Simulation summary

MACE-MPA-0 (machine-learned potential) gives ordered LaAuAl0.5In0.5Ga2 in Pmm2 a volume of 21.9 Å³ per atom.
As measured, SrIr2B2 (Fddd) has a volume of 15.19 Å³/atom (diffraction). r2SCAN gives SrIr2B2 in Fddd a volume of 15.4 Å³ per atom.
Experimentally, unstrained As2Te3 (C2/m) has a volume of 28.25 Å³/atom (diffraction). HSE06+D3 predicts that α-As2Te3 (biaxially strained by -0.8% in the (100) plane) has a volume of 28.3 Å³ per atom.
PBEsol gives Zr2PtCo3Si4 in P-4m2 a volume of 13.7 Å³ per atom.
r2SCAN predicts that In2GaBNP3 in P1 (biaxially strained by -1% in the (010) plane) has a volume of 17.3 Å³ per atom.
rigid-ion Morse (force field) gives ilmenite-type ZnSnO3 in R-3 (at 10 GPa) a volume of 10.6 Å³ per atom.
HSE06+D3 gives C5H6N2S5 in P-1 a volume of 14.7 Å³ per atom.
HSE06 gives ordered AlP0.5Sb0.5 in P1 a volume of 24.5 Å³ per atom.
PBEsol predicts that Ta3V3N10 in Amm2 has a volume of 11.6 Å³ per atom.
MS2 gives TaCoNiAl in F-43m (remark: doubtful: a missing or small moment may come from starting with too little spin, or none) a volume of 12.8 Å³ per atom.
When unstrained CaH2 (Pnma) is measured, the volume is 12.25 Å³/atom (150 K, diffraction). HSE06 gives CaH2 in Fm-3m (biaxially strained by +1% in the (001) plane) a volume of 13.5 Å³ per atom.
LAK gives TiRu2Ni in P4/mmm a volume of 13.7 Å³ per atom.
r2SCAN gives ordered Ga0.625Al0.375P in Amm2 (-3% strain applied along the [001] axis) a volume of 20.1 Å³ per atom.
Measurements on NbNi3 (Pmmn) find a volume of 12.44 Å³/atom (diffraction). PET-OMat-S (machine-learned potential) predicts that NbNi3 in R-3m has a volume of 12.4 Å³ per atom.
PBEsol predicts that MnFe3Al2 in Cmmm (under an applied pressure of 4 GPa) has a volume of 11.0 Å³ per atom.
PBEsol predicts that ordered InP0.2As0.8 in Imm2 has a volume of 27.7 Å³ per atom.
PBEsol gives Ti5PbSi2 in I4/mcm a volume of 16.5 Å³ per atom.
r2SCAN predicts that K2PbGe2Te4 in C2/m has a volume of 33.7 Å³ per atom.
PET-MAD-S 1.6 (machine-learned potential) predicts that Y3ScPt4Ag4 in Cm has a volume of 19.7 Å³ per atom.
PBEsol+D3(BJ) predicts that ordered Mg0.5Hg0.25Zn0.25S in Cm (biaxially strained by +3% in the (010) plane) has a volume of 22.3 Å³ per atom.
PBEsol gives NbMoSi2C4 in P3m1 (P3m1 chemical order, 40% hetero-pairs) a volume of 11.8 Å³ per atom.
PBEsol gives Ni3Ga2Se2 in R-3m a volume of 14.7 Å³ per atom.
MACE-MPA-0 (machine-learned potential) predicts that NiPt in Pmma (under an applied pressure of 9 GPa) has a volume of 13.0 Å³ per atom.
PBEsol gives TaGa2O4 in Imma a volume of 13.8 Å³ per atom.
PBEsol gives Rb2TeCl4Br2 in I4/mmm a volume of 31.2 Å³ per atom.
PET-OMAD-S (machine-learned potential) gives Au4In in I4/m a volume of 17.7 Å³ per atom.
r2SCAN predicts that VMo2Si3C6 in P3m1 (+3% uniaxial strain along [1-100]) has a volume of 11.4 Å³ per atom.
Experimentally, unstrained C8H10N14O4 (P-1) has a volume of 9.96 Å³/atom (150 K, diffraction). r2SCAN+D3(BJ) predicts that C8H10N14O4 in P-1 (+2% biaxial strain in the (001) plane) has a volume of 9.9 Å³ per atom.
r2SCAN gives LiY2Cu2 in P4/mbm (under an applied pressure of 2 GPa) a volume of 20.6 Å³ per atom.
r2SCAN+rVV10 predicts that PbHgSe2 in Amm2 (under an applied pressure of 2 GPa) has a volume of 25.1 Å³ per atom.
PET-OMat-S (machine-learned potential) gives Zn2Y in Fd-3m a volume of 19.3 Å³ per atom.
EAM (force field) predicts that Pd7Au2 in P-31m has a volume of 15.2 Å³ per atom.